{"compound": "ordered ScHf0.5Zr0.5Rh6", "space_group": "I4/mmm", "method": "PBEsol", "mean density of states in a window of roughly ±0.4 eV centred on EF [states/eV per atom]": 0.949}
{"compound": "LuFeSi (lutetium iron silicide)", "space_group": "Pnma", "method": "HSE06", "mean density of states in a window of roughly ±0.4 eV centred on EF [states/eV per atom]": 0.631}
{"compound": "MnIr4CuCd2", "space_group": "P4/mmm", "method": "r²SCAN", "mean density of states in a window of roughly ±0.4 eV centred on EF [states/eV per atom]": 1.041, "degree of spin polarisation around EF [%]": -11.09, "largest atomic spin magnetic moment [μ_B]": 3.797}
{"compound": "YMnC2 (yttrium manganese carbide)", "space_group": "Cmcm", "system": "ferromagnetic alignment", "method": "r²SCAN", "mean density of states in a window of roughly ±0.4 eV centred on EF [states/eV per atom]": 0.239, "degree of spin polarisation around EF [%]": -25.03, "largest atomic spin magnetic moment [μ_B]": 1.947}
{"compound": "FePtCuNi2 intermetallic", "space_group": "Cm", "system": "R3m-type order, 20% pairs of dissimilar atoms", "method": "TASK", "mean density of states in a window of roughly ±0.4 eV centred on EF [states/eV per atom]": 0.883, "degree of spin polarisation around EF [%]": -68.65, "largest atomic spin magnetic moment [μ_B]": 3.103}
{"compound": "ordered Ti5Ta0.5Nb0.5", "space_group": "C2/m", "method": "HSE06", "mean density of states in a window of roughly ±0.4 eV centred on EF [states/eV per atom]": 1.043}
{"compound": "CrSn2O6 (chromium tin oxide)", "space_group": "P4_2/mnm", "system": "uniaxial ε_[110] = -2.4%, ε⊥ = 0", "method": "LDA", "mean density of states in a window of roughly ±0.4 eV centred on EF [states/eV per atom]": 0.252, "degree of spin polarisation around EF [%]": 99.49, "largest atomic spin magnetic moment [μ_B]": 1.925}
{"compound": "PdPt6Au2In3", "space_group": "P3m1", "method": "TASK", "mean density of states in a window of roughly ±0.4 eV centred on EF [states/eV per atom]": 0.355}
{"compound": "CoPt2Ni9 intermetallic", "space_group": "P4/mmm", "system": "uniaxial strain ε = +1.6% along [100]", "method": "TM", "mean density of states in a window of roughly ±0.4 eV centred on EF [states/eV per atom]": 1.283, "degree of spin polarisation around EF [%]": -64.00, "largest atomic spin magnetic moment [μ_B]": 1.900}
{"compound": "Fe6Pt5Ni intermetallic", "space_group": "Immm", "system": "under biaxial strain of +1% in the (100) plane", "method": "r²SCAN", "mean density of states in a window of roughly ±0.4 eV centred on EF [states/eV per atom]": 0.623, "degree of spin polarisation around EF [%]": -53.37, "largest atomic spin magnetic moment [μ_B]": 3.256, "energy difference ΔE with respect to the unstrained lattice [meV atom⁻¹]": 1.769, "average in-plane stress (tensile positive) [GPa]": 2.103}
{"compound": "Mn2Ir3Ge (manganese iridium germanide)", "space_group": "P6_3/mmc", "method": "LDA", "remark": "not the ground state", "mean density of states in a window of roughly ±0.4 eV centred on EF [states/eV per atom]": 0.867, "degree of spin polarisation around EF [%]": 11.63, "largest atomic spin magnetic moment [μ_B]": 3.751}
{"compound": "Sr4Pd8Bi3Sb (strontium palladium bismuth antimonide)", "space_group": "Fmm2", "system": "(010)-plane biaxial strain: +3%, cell clamped out of plane", "method": "r²SCAN", "mean density of states in a window of roughly ±0.4 eV centred on EF [states/eV per atom]": 0.410, "energy difference ΔE with respect to the unstrained lattice [meV atom⁻¹]": 14.95, "average in-plane stress (tensile positive) [GPa]": 3.078}
{"compound": "Zr4HfAlN6", "space_group": "C2/m", "system": "+0.5% biaxial strain in the (001) plane", "method": "HSE06", "mean density of states in a window of roughly ±0.4 eV centred on EF [states/eV per atom]": 0.207, "energy difference ΔE with respect to the unstrained lattice [meV atom⁻¹]": 0.804, "average in-plane stress (tensile positive) [GPa]": 1.978}
{"compound": "UAs2 (uranium arsenide)", "space_group": "Pnma", "system": "(100)-plane biaxial strain: +3.6%, cell clamped out of plane", "method": "PBEsol", "mean density of states in a window of roughly ±0.4 eV centred on EF [states/eV per atom]": 1.993, "degree of spin polarisation around EF [%]": 84.15, "largest atomic spin magnetic moment [μ_B]": 1.812, "energy difference ΔE with respect to the unstrained lattice [meV atom⁻¹]": 34.76, "average in-plane stress (tensile positive) [GPa]": 6.796, "measured": "unstrained UAs2 (P4/nmm): ordered moment 1.61 μB (for U, give or take 0.11, by neutron diffraction)"}
{"compound": "HfTa2VO8 (hafnium tantalum vanadium oxide)", "space_group": "C222", "method": "SCAN", "mean density of states in a window of roughly ±0.4 eV centred on EF [states/eV per atom]": 0.292, "degree of spin polarisation around EF [%]": 83.38, "largest atomic spin magnetic moment [μ_B]": 2.410}
{"compound": "CeIr3", "space_group": "R-3m", "system": "+1.6% uniaxial strain along [11-20]", "method": "PBEsol", "mean density of states in a window of roughly ±0.4 eV centred on EF [states/eV per atom]": 1.528, "energy difference ΔE with respect to the unstrained lattice [meV atom⁻¹]": 1.718, "longitudinal stress in uniaxial tension (+) or compression (−) [GPa]": 2.440}
{"compound": "Pd9AgBi2 intermetallic", "space_group": "P4/mmm", "system": "external pressure of 4 GPa", "method": "HSE06", "mean density of states in a window of roughly ±0.4 eV centred on EF [states/eV per atom]": 0.372}
{"compound": "Fe2PdNi5 intermetallic", "space_group": "Pbam", "system": "under biaxial strain of +1% in the (001) plane", "method": "PBEsol", "mean density of states in a window of roughly ±0.4 eV centred on EF [states/eV per atom]": 0.886, "degree of spin polarisation around EF [%]": -63.33, "largest atomic spin magnetic moment [μ_B]": 2.928, "energy difference ΔE with respect to the unstrained lattice [meV atom⁻¹]": 1.580, "average in-plane stress (tensile positive) [GPa]": 2.418}
{"compound": "LaSc2O4 (lanthanum scandium oxide)", "space_group": "Cmcm", "method": "PBEsol", "mean density of states in a window of roughly ±0.4 eV centred on EF [states/eV per atom]": 0.280, "G_VRH [GPa]": 87.91, "Young's modulus (Voigt–Reuss–Hill average) [GPa]": 225.0, "Poisson's ratio (Hill)": 0.280, "longitudinal acoustic velocity (polycrystalline average) [km/s]": 7.180, "aggregate shear-wave velocity VS [km/s]": 3.969}
{"compound": "Sb5B2P5As2", "space_group": "Imm2", "system": "constrained to the In5B2P5As2 lattice", "method": "r²SCAN", "mean density of states in a window of roughly ±0.4 eV centred on EF [states/eV per atom]": 0.389}
{"compound": "Mo3C (molybdenum carbide)", "space_group": "Pnma", "method": "HISS", "mean density of states in a window of roughly ±0.4 eV centred on EF [states/eV per atom]": 0.356}
{"compound": "WV2O6 (tungsten vanadium oxide)", "space_group": "P4_2/mnm", "method": "PBEsol", "mean density of states in a window of roughly ±0.4 eV centred on EF [states/eV per atom]": 0.568, "degree of spin polarisation around EF [%]": 44.09, "largest atomic spin magnetic moment [μ_B]": 1.254, "measured": "ordered moment 0.9 μB (for V, neutron powder diffraction)"}
{"compound": "Pb2Si5C5Sn2", "space_group": "R3m", "system": "constrained to the Ge2Si5C5Sn2 lattice", "method": "r²SCAN", "mean density of states in a window of roughly ±0.4 eV centred on EF [states/eV per atom]": 0.219}
{"compound": "Hf4FeGa intermetallic", "space_group": "P4/mcc", "method": "PBEsol", "mean density of states in a window of roughly ±0.4 eV centred on EF [states/eV per atom]": 1.151}
{"compound": "SnGeSi7C3", "space_group": "Cm", "system": "under biaxial strain of -3% in the (001) plane", "method": "MGGAC", "mean density of states in a window of roughly ±0.4 eV centred on EF [states/eV per atom]": 0.139}
{"compound": "FePt4Pd intermetallic", "space_group": "P4/mmm", "system": "UUD spin structure", "method": "LDA", "mean density of states in a window of roughly ±0.4 eV centred on EF [states/eV per atom]": 1.356, "degree of spin polarisation around EF [%]": 3.12, "largest atomic spin magnetic moment [μ_B]": 2.666, "energy referenced to the calculation started from parallel spins [meV per Fe atom]": 76.02}
{"compound": "Ca2PdPt5Al4 intermetallic", "space_group": "Cmmm", "method": "LDA", "remark": "doubtful", "mean density of states in a window of roughly ±0.4 eV centred on EF [states/eV per atom]": 0.262}
{"compound": "pyrite-type PdSe2", "system": "external pressure of 4 GPa", "method": "AM05", "mean density of states in a window of roughly ±0.4 eV centred on EF [states/eV per atom]": 0.550}
{"compound": "PbMo6C3Ge4", "space_group": "R3m", "method": "vdW-DF2", "mean density of states in a window of roughly ±0.4 eV centred on EF [states/eV per atom]": 0.747}
{"compound": "W5MoN6 (tungsten molybdenum nitride)", "space_group": "P3m1", "system": "under biaxial strain of +2% in the (0001) plane", "method": "PBEsol", "mean density of states in a window of roughly ±0.4 eV centred on EF [states/eV per atom]": 0.692, "energy difference ΔE with respect to the unstrained lattice [meV atom⁻¹]": 12.15, "average in-plane stress (tensile positive) [GPa]": 7.988}
{"compound": "MnB4 (manganese boride)", "space_group": "Immm", "system": "ferromagnetic alignment", "method": "BEEF-vdW", "mean density of states in a window of roughly ±0.4 eV centred on EF [states/eV per atom]": 0.162, "degree of spin polarisation around EF [%]": -11.20, "largest atomic spin magnetic moment [μ_B]": 0.579}
{"compound": "NbRu4Al3", "space_group": "I41/amd", "method": "PBEsol", "mean density of states in a window of roughly ±0.4 eV centred on EF [states/eV per atom]": 0.575, "G_VRH [GPa]": 113.9, "Young's modulus (Voigt–Reuss–Hill average) [GPa]": 293.8, "frequency of the highest optical mode at Γ in the computed cell [1/cm]": 350.9, "ΔE relative to the P4/mmm configuration [meV atom⁻¹]": 5.088, "Poisson's ratio (Hill)": 0.290}